beta-K2SO4-type Ba2SiO4 / r2SCANh (remark: without LO-TO splitting) / maximum zone-center phonon frequency (no LO-TO splitting) 946 cm-1; vs observed: highest zone-centre phonon = 910 cm⁻¹ (powder, Raman)
trigonal Cd(OH)Cl [P-3m1] / r2SCAN+D4 (remark: without LO-TO splitting) / maximum zone-center phonon frequency (no LO-TO splitting) 3761 cm-1
orthorhombic ordered Ga0.5Al0.5N [Pna21] / DFT (r2SCAN) (remark: without LO-TO splitting) / maximum zone-center phonon frequency (no LO-TO splitting) 750 cm-1
Na3AlAs2 [Ibam] / HSEsol (remark: without LO-TO splitting) / maximum zone-center phonon frequency (no LO-TO splitting) 369 cm-1
monoclinic CaAl2O4 [P21/c] / DFT (r2SCAN) (remark: without LO-TO splitting) / maximum zone-center phonon frequency (no LO-TO splitting) 893 cm-1
Cu2ZnSiSe4 [Pmn21] / r2SCANh (remark: without LO-TO splitting) / maximum zone-center phonon frequency (no LO-TO splitting) 426 cm-1
orthorhombic BiMg2VO6 [Pnma] / DFT (r2SCAN) (remark: without LO-TO splitting) / maximum zone-center phonon frequency (no LO-TO splitting) 977 cm-1
calcite-type FeBO3 [R-3c] / r2SCAN+U (remark: without LO-TO splitting) / maximum zone-center phonon frequency (no LO-TO splitting) 1227 cm-1
orthorhombic SrZnO2 [Pmc21] / hybrid DFT (HSE06) (remark: without LO-TO splitting) / maximum zone-center phonon frequency (no LO-TO splitting) 605 cm-1
Sr3W2O9 [R-3c] / hybrid DFT (HSE06) (remark: without LO-TO splitting) / maximum zone-center phonon frequency (no LO-TO splitting) 917 cm-1
triclinic BaZr6O13 [P-1] / r2SCANh (remark: without LO-TO splitting) / maximum zone-center phonon frequency (no LO-TO splitting) 794 cm-1
Sr2GdCu2NbO8 [I4/mcm] / r2SCAN+U (remark: without LO-TO splitting) / maximum zone-center phonon frequency (no LO-TO splitting) 856 cm-1